CeAl2PuO6 in C2 / HSE06 hybrid DFT / sizes of the largest moments within atomic spheres (Pu) 4.53 μB / sizes of the largest moments within atomic spheres (Ce) 0.96 μB
Li2RhF6 in #136 / HSE06 hybrid DFT / sizes of the largest moments within atomic spheres (Rh) 0.62 μB
KMnAlO4 in P2/m / HSE06 hybrid DFT / sizes of the largest moments within atomic spheres (Mn) 2.68 μB
NaMnZr2F11 in C2/m / HSE06 hybrid DFT / sizes of the largest moments within atomic spheres (Mn) 4.29 μB
CsK2P2 in #12 / HSE06 hybrid DFT / sizes of the largest moments within atomic spheres (P) 0.14 μB
CuSO4 in C2/c / HSE06 hybrid DFT / sizes of the largest moments within atomic spheres (Cu) 0.78 μB; vs experimental value: CuSO4 (Pnma): ordered moment 1 μB (powder, for Cu, neutron diffraction)
CsGeVI6 in #5 / HSE06 hybrid DFT / sizes of the largest moments within atomic spheres (V) 2.44 μB
NaSrCrF6 in #14 / HSE06 hybrid DFT / sizes of the largest moments within atomic spheres (Cr) 2.40 μB
NaTl2Cr3F12 in #12 / HSE06 hybrid DFT / sizes of the largest moments within atomic spheres (Cr) 2.40 μB
MgTi4Se8 in #166 / HSE06 hybrid DFT / sizes of the largest moments within atomic spheres (Ti) 0.81 μB
Nb2MoTe4Se2 in R3m / HSE06 hybrid DFT / sizes of the largest moments within atomic spheres (Nb) 0.65 μB
CsBa(CO3)2 in #15 / HSE06 hybrid DFT / sizes of the largest moments within atomic spheres (O) 0.11 μB
BiNi4O8 in R-3 / HSE06 hybrid DFT / sizes of the largest moments within atomic spheres (Ni) 1.67 μB / sizes of the largest moments within atomic spheres (O) 0.13 μB
Na2LiMoCl6 in R3 / HSE06 hybrid DFT / sizes of the largest moments within atomic spheres (Mo) 2.13 μB
SrRhO2 in #63 / HSE06 hybrid DFT / sizes of the largest moments within atomic spheres (Rh) 0.29 μB
Ni5GeO4(BO3)2 in #26 / HSE06 hybrid DFT / sizes of the largest moments within atomic spheres (Ni) 1.69 μB / sizes of the largest moments within atomic spheres (O) 0.14 μB